Formula  Space group  System  Functional  Remark  Result  expt.
lithium zinc indium antimonide Li₂Zn₂InSb  #160  -  vdW-DF  -  formation energy -0.2 eV atom⁻¹  -
PbTaNb2O6  Amm2  -  LDA  doubtful  DOS near EF (about ±0.2 eV) 0.340 states/eV per atom  -
Co2NiSi6  P-3m1  -  PW91  -  DOS near EF (about ±0.2 eV) 0.231 states/eV per atom  -
ScBN2  P3m1  -  LAK  doubtful  electron band mass 0.84 m_e  -
ruthenium platinum iridium silicide RuPtIr₂Si₈  #10  at 2.5 GPa  GGA-PBE  -  a-axis length 6.934 Å; b-axis length 4.066 Å; c-axis lattice parameter 6.991 Å; crystal density 8.110 g cm⁻³; average distance from each atom to its closest neighbor 2.449 Å; average distance from the Pt site to its 8 nearest neighbors 2.503 Å  -
InGaAl2O6  Cm  -3% uniaxial strain along [100], other dimensions held  HSE06@PBE  -  calculated band-gap energy 4.0 eV  -
scandium aluminum gallium nitride Sc₃AlGaN₅  #44  -  HSE06  -  calculated band-gap energy 2.0 eV  -
AgSbPCl  #38  at 1.5 GPa  PBE+D3(BJ)  -  longest Sb bond length in the first coordination shell 3.081 Å; volume change -2.474 %  -
lithium tantalum oxide LiTaO₃  #167  -  PW91  -  cell volume per atom 11 Å^3/atom  LiTaO3 (R3c): volume 10.56 Å³/atom (diffraction)
WTaS4  P-6m2  -  GGA-PBEsol  -  DOS near EF (about ±0.2 eV) 0.387 states/eV per atom  -
platinum palladium nickel silicide PtPd₂NiSi₂  #115  -  r²SCAN  -  calculated band-gap energy 0.0 eV  -
hafnium cobalt silicide HfCoSi  #216  at the lattice parameters of VCoSi  GGA-PBEsol  -  elastic modulus C12 253.7 GPa; elastic modulus C44 43.14 GPa; maximum local spin moment 0.200 Bohr magnetons; polycrystalline Poisson's ratio ν (Hill average) 0.406; longitudinal acoustic velocity (polycrystalline average) 6.125 km/s; aggregate shear-wave velocity VS 2.435 km/s  -
tetragonal PbTiO3  P4mm  +0.8% biaxial strain in the (110) plane  GGA-PBEsol  -  calculated smallest direct gap 2.410 eV  -
Ti8C5  R-3m  -  GGA-PBE  -  a-axis length 6.135 Å; c-axis lattice parameter 14.88 Å; crystal density 4.552 g cm⁻³; average distance from each atom to its closest neighbor 2.115 Å; distance from titanium to the closest atom in its first coordination shell 2.105 Å; longest Ti bond length in the first coordination shell 2.166 Å  a = 6.115, c = 14.9 Å (trigonal ordered)
GeSi₂O₆  #5  -  rigid-ion Morse (force field)  -  cell volume per atom 14 Å^3/atom  -
rock-salt SrSe  -  -  GW (G0W0 from PBE)  -  calculated band-gap energy 3.5 eV  optical gap 3.73 eV (NaCl type, 300 K, absorption edge)
PbHfCaSrO₆  #216  -  r²SCAN  -  cell volume per atom 14 Å^3/atom  -
indium nitride InN  -  ε = -1.5% along [0001], all other strain components zero  GGA-PBEsol  -  ΔE vs. the undeformed cell 2.783 meV atom⁻¹; tension-positive uniaxial stress -3.375 GPa  -
GeSi₃C₄  #156  biaxial ε∥ = -0.5%, (0001) plane  GGA-PBEsol  -  static dielectric constant ε0 11  -
intermetallic Mn₄AuZn₃  #123  -  GGA-PBE  -  DOS near EF (about ±0.2 eV) 0.611 states/eV per atom; spin polarisation in the vicinity of the Fermi level -33.80 %; maximum local spin moment 3.631 Bohr magnetons  -
ZrSiO₄  #216  at the lattice parameters of TiSiO₄  MACE-MPA-0 (machine-learned potential)  -  lowest zone-centre optic mode frequency (negative when imaginary) -251.0 cm⁻¹  -
hafnium zirconium oxide HfZrO₄  #14  -  GGA-PBE  -  calculated smallest direct gap 3.615 eV  -
VTi₂S₄Se₂  #156  (0001) plane strained biaxially by -3%, remaining dimensions unchanged  PBE+D3(BJ)  -  DOS near EF (about ±0.2 eV) 0.404 states/eV per atom; spin polarisation in the vicinity of the Fermi level 1.42 %; maximum local spin moment 0.595 Bohr magnetons; average in-plane stress (tensile positive) -4.666 GPa  -
Sc3Al2BN6  P3m1  on the lattice of Ga3Al2BN6  GLLB-SC  -  calculated smallest direct gap 4.962 eV  -
strontium tantalum tin oxide Sr₂TaSnO₆  #123  at 10 GPa  GGA-PBE  -  DOS near EF (about ±0.2 eV) 0.252 states/eV per atom  -
intermetallic CoNi₃Al₈  #123  -  SevenNet-l3i5 (machine-learned potential)  -  cell volume per atom 15 Å^3/atom  -
ZnSiN₂  #160  -  PBEsol+D3  doubtful  electron band mass 0.25 m_e  -
indium aluminum nitride InAl₃N₄  #12  -  GGA-PBEsol  -  average distance from the In site to its 3 nearest neighbors 2.090 Å  -
tin vanadium oxide Sn₂VO₄  #135  -  PBE+U  -  formation energy -2.0 eV atom⁻¹  -
tin zirconium nitride SnZr₂N₄  #74  -  PBE0@PBE  -  calculated band-gap energy 3.1 eV  -
Y2CrMnO6  P-6m2  -1.2% biaxial strain in the (10-10) plane  GGA-PBE  -  DOS near EF (about ±0.2 eV) 0.246 states/eV per atom; spin polarisation in the vicinity of the Fermi level 99.91 %; maximum local spin moment 3.601 Bohr magnetons; ΔE vs. the undeformed cell 2.889 meV atom⁻¹; average in-plane stress (tensile positive) -2.863 GPa  -
molybdenum nitride MoN  #194  biaxial ε∥ = -2%, (0001) plane  MACE-MPA-0 (machine-learned potential)  -  cell volume per atom 10 Å^3/atom  unstrained MoN (P63mc): volume 10.01 Å³/atom (diffraction)